First-principles data

## WTiN(110) (#109), 4.5 Å film
r2SCAN results
mean density of states in a window of roughly ±0.2 eV centred on EF: 0.846 states/eV per atom

## Ga2MnS4 (#160), freestanding sheet, 1 layer
r2SCAN results
calculated band gap: 0.0 eV
experiment: bulk Ga2MnS4 (I-4): band gap 3.75 eV (single crystal, along c, spectroscopic ellipsometry)

## W6V5Ti(001) (#71), 6.5 Å film
HSE06 results
remark: doubtful: it includes the strain energy of another functional's geometry
surface energy: 3.3 J m-2

## PtRhGe (#216)
r2SCAN results
formation energy from the elements: -0.5 eV per atom

## HfY2N3 (#139), neutral Hf vacancy, 30-atom cell, from the pure elements
HSE06 results
remark: doubtful: it includes the strain energy of another functional's geometry
formation enthalpy: 2.9 eV

## chalcopyrite ZnSiAs2
HSE06 results
calculated width of the largest electronic gap close to EF: 1.828 eV
calculated ε(lowest unoccupied) − ε(highest occupied): 1.828 eV
experiment: band gap 1.7 eV (chalcopyrite, 298 K)

## Al2Nb3ZrC2(11-20) (#156), 6.3 Å film
optB88-vdW results
mean density of states in a window of roughly ±0.2 eV centred on EF: 0.722 states/eV per atom

## Zn3Cu2Ta (#123), neutral Cu-on-Ta antisite defect, 24-atom cell, from the pure elements
PBEsol results
formation enthalpy: 0.7 eV

## Al4RuFeNi2La2 (#115)
PBEsol results
atomic volume: 18 Å³ per atom

## Ti2SiAs3 (P-4m2), Hf substituting for Ti, 1 in 8
rev-vdW-DF2 results
mean density of states in a window of roughly ±0.4 eV centred on EF: 0.338 states/eV per atom

## Pd3Co3Fe2(11-20) (#156), 6.6 Å film
r2SCAN results
net magnetic moment μ: 1.6 μB per atom

## Ag2Te2S (#2), Bi atom occupying a Te lattice site (next to 3 Ag and 1 Te), 1 in 12
HSE06 results
mean density of states in a window of roughly ±0.4 eV centred on EF: 0.319 states/eV per atom